Formula	Symmetry	Case	Functional	Remark	Result	measured
CdSe	P6$_3$/mmc	-	DFT (PBE)	-	average volume per atom 23.8 Å³/atom	CdSe (P63mc): volume = 28.05 Å³/atom (diffraction)
WTaCSi	P3m1	-	WC	-	ΔH$_f$ -0.19 eV atom⁻¹	-
A-type La$_2$O$_3$	-	-	DFT (PBEsol)	-	unit-cell edge length a 3.905 Å; length of lattice vector c 6.036 Å; ρ$_{calc}$ 6.788 g/cm3; ⟨d$_{NN}$⟩ 2.418 Å; shortest center-to-vertex distance in the La coordination polyhedron 2.348 Å; d$_{max}$ from La to its first coordination shell 2.697 Å	a = 3.945, c = 6.151 Å (hexagonal), density = 6500 kg/m³
YGaN2	P-4m2	at 7.5 GPa	DFT (PBEsol)	-	average volume per atom 13.7 Å³/atom	-
VMo2B6	R-3m	-	DFT (r2SCAN)	doubtful: it includes the strain energy of another functional's geometry	alloy formation enthalpy from the P6/mmm parent compounds VB$_2$ and MoB$_2$ 8.533 meV/atom	-
hieratite (K$_2$SiF$_6$)	-	-	PW91	-	calculated E$_g$^dir 7.759 eV	optical gap = 9.6 eV (powder, 7.3 K, exciton peak in synchrotron VUV luminescence excitation spectrum)
wurtzite MgS	P6$_3$mc	-	DFT (PBEsol)	-	ρ$_{calc}$ 2.077 g/cm3; ⟨d$_{NN}$⟩ 2.445 Å; unit-cell edge length a 4.027 Å; length of lattice vector c 6.417 Å; average Mg-site bond length (4 nearest neighbors) 2.447 Å	MgS (cubic, Fm-3m): density = 2.68 g/cm³ (298 K)
TaVN$_2$	P$\bar{6}$m2	-	PET-OMat-S (machine-learned potential)	-	Hill shear modulus 224.1 GPa; Hill Young's modulus E$_H$ 545.3 GPa; elastic stiffness c11 616.6 GPa; elastic stiffness c12 160.7 GPa; elastic stiffness c13 139.8 GPa; elastic stiffness c33 788.0 GPa	-